Formula; Space group; System; Method; Compression modulus [GPa]; experiment
HfTiSi₂N₄O₂; No. 1; -; SevenNet-l3i5+D3(BJ) (machine-learned potential); 101; -
Al₂InGaO₆; No. 164; -; SevenNet-l3i5 (machine-learned potential); 191; -
Sc₂LuAlO₆; No. 146; -; MACE-MPA-0 (machine-learned potential); 179; -
Ta₂VC₃; No. 139; -; PET-OMat-S (machine-learned potential); 304; -
GaAl₂P₃; No. 119; -; GGA-PBEsol; 86; -
NbIrCoNi; No. 47; -; PET-OMat-S (machine-learned potential); 234; -
B2 GaRu; -; -; MACE-MPA-0 (machine-learned potential); 189; -
Ti; No. 191; -; r²SCAN; 118; bulk modulus 111 GPa (polycrystal, resonant ultrasound)
CdZnSSe; No. 156; -; r²SCAN; 63; -
rutile-type SiO₂; -; -; GGA-PBE; 270; bulk modulus 316 GPa (stishovite, adiabatic)
Au₃Cu₃In₂; No. 38; -; PET-OMAD-S (machine-learned potential); 112; -
Cd₃SnTe₄; No. 74; -; PET-OMAD-S (machine-learned potential); 49; -
MgZnTe₂; No. 156; -; SevenNet-l3i5 (machine-learned potential); 38; -
GaAl₄Sb₅; No. 8; -; MACE-MPA-0 (machine-learned potential); 53; -
γ-InSe; -; -; PBE+D3(BJ); 27; bulk modulus 24 GPa (γ, single crystal, single-crystal XRD)
Sc₂O₃; No. 167; -; rigid-ion Morse (force field); 208; Sc2O3 (Ia-3): bulk modulus 189 GPa (powder, equation of state)
Hg₃SSe₂; No. 119; -; SevenNet-0 (machine-learned potential); 44; -
ThIrIn; No. 189; -; MACE-MPA-0 (machine-learned potential); 123; -
L12 NiPt₃; No. 221; -; GGA-PBEsol; 271; -
NaBr; P63/mmc; started as P-62m; PET-MAD-S 1.6 (machine-learned potential); 21; NaBr (rocksalt, Fm-3m): bulk modulus 19.9 GPa (293 K)
zinc blende SnC; No. 216; -; GGA-PBEsol; 134; -
Ge₄S₄SeTe₃; No. 160; -; PET-MAD-S 1.6 (machine-learned potential); 34; -
Be₃HgS₂Te₂; No. 160; -; GGA-PBE; 59; -
Au2SrSnO4; P-3m1; -; MACE-MPA-0 (machine-learned potential); 57; -
Bh-ordered CoPt; -; -; SevenNet-l3i5 (machine-learned potential); 230; -
Ru₂Ni; No. 164; -; PET-OMat-S (machine-learned potential); 247; -
CoGa2; P4/mmm; -; PET-OMat-S (machine-learned potential); 112; -
Al₄P₃As; No. 38; lattice fixed to that of Ga₄P₃As; MACE-MPA-0+D3(BJ) (machine-learned potential); 97; -
TaP; P-62m; -; LDA; 177; TaP (I41md): bulk modulus 225 GPa (synchrotron XRD in a diamond anvil cell)
Sc5InN6; P-3m1; -; GGA-PBEsol; 208; -
SiPb; P63/mmc; -; r²SCAN; 54; -
TaWGe₂; No. 166; -; PET-OMAD-S (machine-learned potential); 173; -